With LDA, we obtain for CaZnSSe in R3m a volume of 25.5 Å³ per atom.
Calculations on Sr5La in P4/mmm with WC yield a volume of 45.5 Å³ per atom.
With r2SCAN+D3(BJ), we obtain for Hf2ZrSnS8 in P2/m a volume of 22.7 Å³ per atom.
Calculations on ZrSi2-type hafnium digermanide (uniaxial strain ∥ [001]: +1%) with r2SCAN yield a volume of 17.8 Å³ per atom. Measurements on unstrained HfGe2 (Cmcm) find a volume of 18.03 Å³/atom (diffraction).
With rVV10, we obtain for C16H11ClO in P1 (-0.5% biaxial strain in the (001) plane) a volume of 9.8 Å³ per atom. In the lab, unstrained C16H11ClO (P1) shows a volume of 10.22 Å³/atom (100 K, diffraction).
Calculations on C5H5FAtN in P21/m with rVV10 yield a volume of 13.9 Å³ per atom.
Calculations on YSiNO2 in Imma with r2SCAN yield a volume of 9.5 Å³ per atom. As measured, YSiNO2 (Cmcm) has a volume of 12.95 Å³/atom (diffraction).
Calculations on Nd2MnIr4As3 in P-4m2 with SevenNet-l3i5 (machine-learned potential) (remark: doubtful: it relaxed to a cell whose proportions differ from the given one's by over 8%) yield a volume of 18.5 Å³ per atom.
With PET-OMAD-S (machine-learned potential), we obtain for Hf5TiRh8In2 in P2/m (biaxially strained by +1.2% in the (100) plane) a volume of 16.7 Å³ per atom.
Calculations on NbSn2 in I4/mcm with PBEsol yield a volume of 21.9 Å³ per atom. In the lab, NbSn2 (Fddd) shows a volume of 22.19 Å³/atom (diffraction).
With PBEsol, we obtain for Pb3Nb2TiO9 in P-3m1 a volume of 12.8 Å³ per atom.
Calculations on Mg2Lu3In in Cmmm with MACE-MPA-0 (machine-learned potential) yield a volume of 25.6 Å³ per atom.
Calculations on V3Ta5 in P4/mmm with PET-OMat-S (machine-learned potential) yield a volume of 16.5 Å³ per atom.
With PBEsol, we obtain for Fe2CoNiGe8 in Immm (biaxially strained by -0.8% in the (010) plane) a volume of 16.2 Å³ per atom.
With PET-OMat-S+D3(BJ) (machine-learned potential), we obtain for RbAuTeSe2 in C2/c a volume of 30.2 Å³ per atom.
Calculations on IrSi2 in Fm-3m with r2SCAN yield a volume of 15.3 Å³ per atom.